First-principles data

wurtzite zinc telluride (P63mc, #186), +3% biaxial strain in the (11-20) plane; WC (remark: without LO-TO splitting); highest zone-center phonon frequency: 175 cm-1; vs experimental value: unstrained ZnTe (zinc blende, F-43m): highest zone-centre phonon 177 cm⁻¹ (single crystal, 300 K, off-resonance Raman)